First-principles data

Formula; Space group; System; expt.; Theory; Result
Ti2HfCN2; I4mm; -; -; PBEsol; formation enthalpy -1.60 eV/atom
wurtzite ZnS; P63mc; -; bulk modulus 80 GPa (energy-dispersive x-ray diffraction in a diamond anvil cell); LDA+U; B0 87 GPa
half-Heusler ZrPtGe; -; fixed TiPtGe cell; -; GLLB-SC; calculated direct band gap 2.411 eV
WNbGeSi3; P4mm; -; -; PBE; formation enthalpy -0.33 eV/atom
ZnSe (zinc(II) selenide); -; -1.6% [001] uniaxial strain; unstrained ZnSe (zincblende, F-43m): band gap 2.7 eV (298 K); HSE06@PBE; calculated band-gap energy 2.35 eV
layered LiRhO2; -; (0001) plane strained biaxially by -3%; -; PBEsol; "elastic constant C33 184.9 GPa; elastic constant C44 41.42 GPa; strain energy Es 16.66 meV/atom; average in-plane stress (tensile positive) -9.482 GPa; Poisson's ratio (Hill) 0.339; polycrystalline longitudinal sound velocity 5.821 km s⁻¹"
tetragonal GeS2; I-42d; -; volume 22.88 Å³/atom (diffraction); PBE; cell volume per atom 25.2 Å³/atom
tetragonal barium peroxide; -; -; -; PBEsol; lowest zone-center optical phonon frequency (negative if imaginary) 163.6 1/cm